{"formula": "Rb2VO3F", "sg": "Pnma", "xc": "PBE+U", "volume [Å³ per atom]": 21.2}
{"formula": "rock-salt InN", "sg": "Fm-3m", "case": "-1.5% biaxial strain in the (001) plane", "xc": "GGA-PBEsol", "volume [Å³ per atom]": 12.3, "measured": "unstrained InN (P63mc): volume = 15.39 Å³/atom (diffraction)"}
{"formula": "CdSnF6", "sg": "R-3, #148", "case": "ε_biax = +4.5% in the (0001) plane", "xc": "DFT-LDA", "remark": "doubtful: it relaxed to a cell whose proportions differ from the given one's by over 8%", "volume [Å³ per atom]": 13.9, "measured": "unstrained CdSnF6 (R-3): volume = 15.06 Å³/atom (diffraction)"}
{"formula": "Fe2Co3Ni3", "sg": "Fmmm, #69", "xc": "GGA-PBEsol", "volume [Å³ per atom]": 10.6}
{"formula": "TiSn3S6Se2", "sg": "Cm, #8", "case": "ε_biax = +1.2% in the (001) plane", "xc": "GGA-PBEsol", "volume [Å³ per atom]": 23.6}
{"formula": "WC-type molybdenum phosphide", "xc": "GGA-PBE", "volume [Å³ per atom]": 14.5, "measured": "volume = 14.35 Å³/atom (diffraction)"}
{"formula": "ZrAl", "sg": "P4/mmm, #123", "case": "uniaxial strain ∥ [001]: -0.8%", "xc": "GGA-PBEsol", "volume [Å³ per atom]": 18.7}
{"formula": "Cu6ZnGe", "sg": "P-6m2", "xc": "PET-OMAD-S (machine-learned potential)", "volume [Å³ per atom]": 12.0}
{"formula": "LiTi3S6", "sg": "P-3m1, #164", "case": "ε_biax = +2% in the (0001) plane", "xc": "PBE+D3(BJ)", "volume [Å³ per atom]": 17.4}
{"formula": "B1 iron(II) oxide", "case": "ε_biax = -0.5% in the (001) plane", "xc": "GGA-PBEsol", "volume [Å³ per atom]": 9.5, "measured": "unstrained FeO (Fm-3m): volume = 10.12 Å³/atom (298 K, diffraction)"}
{"formula": "TiMo", "sg": "Cmmm, #65", "case": "16 GPa", "xc": "DFT-LDA", "volume [Å³ per atom]": 14.1}
{"formula": "LuYAl2O6", "sg": "P4/mmm", "xc": "DFT-LDA", "volume [Å³ per atom]": 9.6}
{"formula": "AlNbMo2", "sg": "Fm-3m, #225", "xc": "r²SCAN", "volume [Å³ per atom]": 15.9}
{"formula": "3C-germanium carbide", "case": "ε_biax = +2% in the (001) plane", "xc": "revPBE+D3(BJ)", "volume [Å³ per atom]": 12.2}
{"formula": "Ga5InN6", "sg": "P3m1, #156", "xc": "GGA-PBE", "volume [Å³ per atom]": 12.4}
{"formula": "FeNiP6", "sg": "C2/m, #12", "xc": "GGA-PBE", "volume [Å³ per atom]": 14.6}